Computed values

1. PbRuO<sub>3</sub> (lead ruthenium oxide) (I4/mcm, No. 140): MACE-MPA-0 (machine-learned potential) volume per atom 12.8 Å3/atom
2. pyrite IrTe<sub>2</sub>: PET-MAD-S 1.6 (machine-learned potential) volume per atom 23.2 Å3/atom; vs experimental value: IrTe2 (C2): volume = 23.77 Å³/atom (100 K, diffraction)
3. ordered MgSn<sub>0.5</sub>Ge<sub>0.5</sub>O<sub>2</sub> (Cm, No. 8): rev-vdW-DF2 volume per atom 13.0 Å3/atom
4. PbSnSSe (R3m), +1.6% biaxial strain in the (0001) plane: PET-MAD-S 1.6 (machine-learned potential) volume per atom 27.5 Å3/atom
5. ordered CaMg<sub>0.5</sub>Hg<sub>0.5</sub>NI (Cmm2, No. 35): PBEsol+D3 volume per atom 25.1 Å3/atom
6. ordered LiTa<sub>0.5</sub>Nb<sub>0.5</sub>O<sub>3</sub> (R3, No. 146), uniaxially strained by -0.75% along [0001]: PET-MAD-S 1.6 (machine-learned potential) volume per atom 10.5 Å3/atom
7. Mn2Ta2O7 (Fd-3m), -0.8% biaxial strain in the (001) plane: SevenNet-l3i5 (machine-learned potential) (remark: not the ground state) volume per atom 12.5 Å3/atom
8. NaHg2 (P6/mmm): LAK volume per atom 29.8 Å3/atom; vs experimental value: volume = 23.58 Å³/atom (diffraction)
9. Ni<sub>3</sub>PtSeTe<sub>3</sub> (P3m1, No. 156): SevenNet-0 (machine-learned potential) volume per atom 18.7 Å3/atom
10. bcc Fe (Im-3m): GGA-PBE volume per atom 11.3 Å3/atom; vs experimental value: volume = 11.84 Å³/atom (diffraction)
11. Al<sub>3</sub>P<sub>2</sub>As (Imm2, No. 44): GGA-PBEsol volume per atom 21.2 Å3/atom
12. YInN<sub>2</sub> (yttrium indium nitride) (P4/nmm, No. 129): GGA-PBE volume per atom 14.0 Å3/atom
13. SnO2 (C2/c): rigid-ion Morse (force field) volume per atom 16.8 Å3/atom; vs experimental value: SnO2 (P42/mnm): volume = 11.92 Å³/atom (diffraction)
14. trigonal BaSi2 (P-3m1): GGA-PBEsol volume per atom 24.6 Å3/atom; vs experimental value: volume = 25.20 Å³/atom (diffraction)
15. Ba2ZrSnO6 (P4/mmm), +2.4% biaxial strain in the (110) plane: MACE-MPA-0+D3(BJ) (machine-learned potential) volume per atom 15.3 Å3/atom
16. ordered Mg<sub>0.25</sub>Zn<sub>0.75</sub>O (R3m, No. 160), uniaxially strained by +1% along [1-100]: PET-OMat-S (machine-learned potential) volume per atom 12.4 Å3/atom
17. ordered MoS<sub>0.5</sub>SeTe<sub>0.5</sub> (P3m1, No. 156), P3m1 atomic arrangement with 31% mixed pairs: MACE-MPA-0+D3(BJ) (machine-learned potential) volume per atom 20.5 Å3/atom
18. Zr-Ti-Pb-Sn compound ZrTi<sub>2</sub>Pb<sub>2</sub>Sn<sub>2</sub> (Fmmm, No. 69): PET-MAD-S 1.6 (machine-learned potential) volume per atom 22.8 Å3/atom
19. α′-Ag<sub>3</sub>In: PET-MAD-S 1.6 (machine-learned potential) volume per atom 18.4 Å3/atom; vs experimental value: volume = 17.79 Å³/atom (diffraction)
20. CdHg<sub>5</sub>S<sub>6</sub> (cadmium mercury sulfide) (Pm, No. 6), (001) biaxial strain, ε = -1.5%: Stillinger-Weber (force field) volume per atom 24.6 Å3/atom
21. ordered Sn<sub>0.125</sub>Ge<sub>0.75</sub>Si<sub>0.125</sub> (Cm, No. 8), (001) biaxial strain, ε = -1.5%: GFN1-xTB (tight binding) volume per atom 24.5 Å3/atom
22. ThTc<sub>2</sub>Si<sub>2</sub> (thorium technetium silicide) (I4/mmm, No. 139), (001) biaxial strain, ε = -0.8%: optB86b-vdW volume per atom 17.6 Å3/atom
23. TiSi<sub>2</sub>C<sub>3</sub> (P3m1, No. 156), at 15 gigapascals: PET-MAD-S 1.6 (machine-learned potential) volume per atom 10.1 Å3/atom
24. double perovskite Sr<sub>2</sub>CrWO<sub>6</sub>: GGA-PBEsol volume per atom 11.8 Å3/atom
25. In<sub>2</sub>GeSiO<sub>7</sub> (Cm, No. 8): SevenNet-0+D3(BJ) (machine-learned potential) volume per atom 12.7 Å3/atom
26. Ga<sub>6</sub>AlP<sub>7</sub> (gallium aluminum phosphide) (R3m, No. 160), uniaxially strained by +3% along [11-20]: PET-OMat-S+D3(BJ) (machine-learned potential) volume per atom 20.5 Å3/atom
27. GeHfCSn (R3m, No. 160), at 1 gigapascals: GGA-PBEsol volume per atom 20.3 Å3/atom
28. ScYAl<sub>2</sub>O<sub>6</sub> (scandium yttrium aluminum oxide) (P-3m1, No. 164): r²SCAN volume per atom 11.0 Å3/atom
29. MoSSe (P-6m2, No. 187), (0001) biaxial strain, ε = -1.6%: PBE+D3(BJ) volume per atom 18.0 Å3/atom
30. Cs<sub>2</sub>PdF<sub>6</sub> (cesium palladium fluoride) (Fm-3m, No. 225): LDA volume per atom 17.7 Å3/atom; vs experimental value: volume = 20.25 Å³/atom (diffraction)
31. ordered In<sub>0.4</sub>Ga<sub>0.6</sub>P<sub>0.6</sub>As<sub>0.4</sub> (Cm, No. 8): PET-OMAD-S+D3(BJ) (machine-learned potential) volume per atom 22.5 Å3/atom
32. CuAu-ordered In<sub>0.5</sub>Ga<sub>0.5</sub>P (P-4m2, No. 115): GGA-PBEsol volume per atom 22.7 Å3/atom